| Formula | Space group | System | Functional | V/N [A^3/atom] | experimental value |
|---|---|---|---|---|---|
| ScIrNiGa | No. 186 | - | PBEsol | 15.2 | - |
| tetragonal Pt<sub>2</sub>Si | - | +1.2% biaxial strain in the (100) plane | PET-OMat-S (machine-learned potential) | 15.9 | unstrained Pt2Si (I4/mmm): volume = 15.49 Å³/atom (diffraction) |
| TiMoFe | No. 74 | - | PBEsol | 14.1 | - |
| Au<sub>3</sub>AgSn<sub>3</sub> | No. 8 | -0.5% biaxial strain in the (100) plane | SevenNet-l3i5 (machine-learned potential) | 23.0 | - |
| Y4Ir3Au | P4/mmm | +3% uniaxial strain along [100] | PBEsol | 20.2 | - |
| Ni<sub>8</sub>AuInSn<sub>2</sub> | No. 156 | - | r²SCAN | 13.4 | - |
| Fe<sub>2</sub>Ni<sub>5</sub>Pd<sub>5</sub> | No. 47 | Pmmm order with 67% unlike pairs | PET-OMat-S (machine-learned potential) | 13.0 | - |
| PbTiAs<sub>2</sub>O<sub>8</sub> | No. 12 | +4.5% biaxial strain in the (010) plane | PBEsol | 15.0 | - |
| SmMn2Sn2 | I4/mmm | - | PBEsol | 21.7 | - |
| Fe<sub>4</sub>Ir | No. 87 | +1.2% biaxial strain in the (100) plane | PBEsol | 11.9 | - |
| Mg<sub>7</sub>S<sub>3</sub>Te<sub>4</sub> | No. 160 | - | SevenNet-0 (machine-learned potential) | 29.2 | - |
| Mg6Zr3Sc5 | Amm2 | Amm2 order with 50% unlike pairs | r²SCAN | 23.4 | - |
| CoWAs<sub>2</sub> | No. 194 | - | r2SCAN-L | 15.1 | - |
| stannite-type Cu<sub>2</sub>ZnGeSe<sub>4</sub> | - | at 1 GPa | PET-OMAD-S (machine-learned potential) | 21.1 | Cu2ZnGeSe4 (I-42m) at ambient pressure: volume = 21.73 Å³/atom (diffraction) |
| beta-ZnB4O7 | - | - | PBEsol | 7.6 | - |
| Ba<sub>6</sub>MgLi | No. 139 | - | r2SCAN+SOC | 54.9 | - |